{"formula": "beta-GaSe", "sg": "P6_3/mmc", "case": "Nb-for-Ga substitution (Nb(Ga)), 1 out of 16", "xc": "rev-vdW-DF2", "net spin moment of the cell [μB]": 2, "largest spin moment on one atom [μB]": 1.191}
{"formula": "CrRh3", "sg": "Pm-3m", "case": "Fe substituting for Cr, 1 in 8", "xc": "r2SCAN meta-GGA", "density of states within about 0.4 eV of the Fermi level [states/eV per atom]": 0.995, "spin polarisation near the Fermi level [%]": 24.74, "net spin moment of the cell [μB]": 14.81, "largest spin moment on one atom [μB]": 3.340}
{"formula": "Hf5In3", "sg": "P4/mmm", "case": "(110) surface, 8.7 Å film", "xc": "DFT (PBEsol)", "surface energy [J/m2]": 1.67}
{"formula": "Nb3N2(10-11) surface", "sg": "R-3c", "case": "4.3 Å thick film", "xc": "HSE06 hybrid DFT", "density of states within about 0.2 eV of the Fermi level [states/eV per atom]": 0.197}
{"formula": "Ga3RuSr2(10-10) surface", "sg": "P6_3/mmc", "case": "9.9 Å thick film", "xc": "DFT (PBEsol)", "theoretical band gap [eV]": 0.00}
{"formula": "Zr2PtPdAl2", "sg": "P-6m2", "case": "Ag substituting for Pd, 1 in 6", "xc": "r2SCAN+SOC", "remark": "doubtful", "substitution energy [eV]": 1.26}
{"formula": "NaCl-type CdSe", "case": "Cu-for-Cd substitution (Cu(Cd)), 1 out of 16", "xc": "r2SCAN meta-GGA", "lattice constant a [Å]": 5.672, "mean distance from the doped site to its 6 nearest neighbours [Å]": 2.715, "change in volume per atom [%]": -0.706}
{"formula": "Cu2Al3", "sg": "P-3m1", "case": "V substituting for Al (11-fold site), 1 in 18", "xc": "r2SCAN meta-GGA", "density of states within about 0.4 eV of the Fermi level [states/eV per atom]": 0.278, "spin polarisation near the Fermi level [%]": 6.55, "net spin moment of the cell [μB]": 3.169, "largest spin moment on one atom [μB]": 2.492}
{"formula": "spinel In2CdSe4", "case": "neutral antisite Cd on the In sublattice (Cd(In)), supercell of 28 atoms", "observed": "undoped In2CdSe4 (P-42m): band gap = 1.55 eV (photocurrent spectral response in a photoelectrochemical cell)", "xc": "TM", "theoretical widest gap near the Fermi level [eV]": 0.523, "theoretical gap between filled and empty levels [eV]": 0.000}
{"formula": "gamma-MnO2", "sg": "C2/m", "case": "(001) surface, 10.5 Å film", "observed": "MnO2 (β, P42/mnm): electron affinity = 5.29 eV (pyrolytic, high vacuum after heat treatment)", "xc": "r2SCAN+rVV10", "remark": "not the ground state", "electron affinity [eV]": 7.02}
{"formula": "Ti3C2O(010) surface", "sg": "C2/m", "case": "13.6 Å thick film", "xc": "HISS", "remark": "doubtful: it includes the strain energy of another functional's geometry", "surface energy [J/m2]": 2.71}
{"formula": "Z phase (CrNbN)", "xc": "HSE12s", "density of states within about 0.4 eV of the Fermi level [states/eV per atom]": 0.295}
{"formula": "Ni2PdFe2(100) surface", "sg": "P4/mbm", "case": "13.5 Å thick film", "xc": "TASK", "density of states within about 0.2 eV of the Fermi level [states/eV per atom]": 0.485, "spin polarisation near the Fermi level [%]": -52.18, "largest spin moment on one atom [μB]": 3.371}
{"formula": "WSSe", "sg": "Pm", "xc": "r2SCAN+D3(BJ)", "mean spacing of the layers [Å]": 6.391}
{"formula": "AlRh2Sc3(110) surface", "sg": "P4/mmm", "case": "4.6 Å thick film", "xc": "HSE06 hybrid DFT", "theoretical band gap [eV]": 0.00}
{"formula": "Ti2GeO6(001) surface", "sg": "P4_2/mnm", "case": "13.2 Å thick film", "xc": "r2SCAN+D3(BJ)-ATM", "theoretical smallest direct gap [eV]": 1.834}